DFT results

Compound; Symmetry; System; Functional; Remark; Result; lab value
tetragonal Zr9Pd11; I4/m; at p = 8 GPa; DFT (r2SCAN); -; mean density of states in a window of roughly ±0.4 eV centred on E_F 0.764 states/eV per atom; -
rhombohedral Sc4PdPt2Ga; R-3m; -; hybrid DFT (HSE06); -; calculated E_gap 0.0 eV; -
orthorhombic Zr2Cu3AgSn4; C222; -; DFT-PBEsol; -; formation energy from the elements -0.1 eV atom⁻¹; -
CdZnSe2; Pmc21; -; DFT-PBEsol; -; cell volume per atom 25 Å3/atom; -
tetragonal CoNi2Pd; P4/mmm; (001) plane strained biaxially by +2%; MACE-MPA-0 (machine-learned potential); -; "E_strain 6.569 meV per atom; average in-plane stress (tensile positive) 3.944 GPa"; -
GeSiO4; P-421m; +0.8% biaxial strain in the (100) plane; HSE06@PBE; -; calculated E_gap 4.8 eV; -
Ir5Al6; Immm; -; DFT-PBEsol; -; bulk modulus B 212 GPa; -
In7GaSe4S4; P3m1; -; PET-MAD-S 1.6+D3(BJ) (machine-learned potential); -; cell volume per atom 27 Å3/atom; -
orthorhombic BaRh2Sn; Pmmn; -; DFT-PBEsol; -; calculated E_gap 0.0 eV; -
rhombohedral LiVC2O6; R-3; -; DFT-PBEsol; -; net magnetization 0.2 μ_B/atom; -
cubic Ba6MgPbO2; Fm-3m; (001) plane strained biaxially by +1%; hybrid DFT (HSE06); -; calculated E_gap 0.0 eV; -
MgPbP2; I-42d; +0.8% uniaxial strain along [001]; DFT (r2SCAN); -; average electron effective mass 0.10 m₀; -
orthorhombic TaRhCoPt; Pmmm; uniaxially strained by +1% along [001]; LDA (VWN); -; net magnetization 0.1 μ_B/atom; -
tetragonal CuSnF6; I4/m; -; DFT-PBEsol; -; cell volume per atom 15 Å3/atom; CuSnF6 (R-3): volume 13.12 Å³/atom (diffraction)
tetragonal Pb2BeSSe2; I4mm; -; DFT-PBEsol; -; calculated E_gap 0.0 eV; -
tetragonal Mg2CuGaSe4; I-4; at p = 6 GPa; DFT-PBEsol; -; hole eff. mass (directional harmonic avg.) 0.447 m₀; -
hexagonal V4AuAlB2; P-6m2; -; hybrid DFT (HSE06); -; bulk modulus B 183 GPa; -
monoclinic C6H4ClNO; P21; -; M06-HF; -; calculated minimum direct band gap 9.120 eV; -
tetragonal CaMnAs; P4/nmm; at p = 4.5 GPa; hybrid DFT (HSE06); doubtful; "arithmetic mean of the Voigt and Reuss shear moduli 52.79 GPa; E_VRH 129.1 GPa; second-order elastic constant C11 146.5 GPa; second-order elastic constant C12 52.62 GPa; second-order elastic constant C13 39.59 GPa; second-order elastic constant C33 143.0 GPa"; -
CaBi2SiO6; R3; -; DFT (r2SCAN); -; "ρ 7.575 g/cm³; ⟨d_NN⟩ 1.960 Å; lattice parameter along the a axis 5.624 Å; c-axis lattice parameter 13.97 Å; mean bond length between the Si site and its 6 nearest neighbours 1.817 Å"; -
rhombohedral Sc2In2BN5; R3m; -; hybrid DFT (HSE06); -; calculated minimum direct band gap 2.470 eV; -
orthorhombic YAlGeO5; Pbam; (010) plane strained biaxially by +1.5%; DFT (r2SCAN); -; average electron effective mass 0.47 m₀; -
tetragonal ZnY2GeN4; I-42m; -; GW (G0W0@r2SCAN); -; calculated E_gap 1.7 eV; -
tetragonal Ag2Ni5; I4/mmm; -; DFT-PBEsol; -; formation energy from the elements 0.1 eV atom⁻¹; -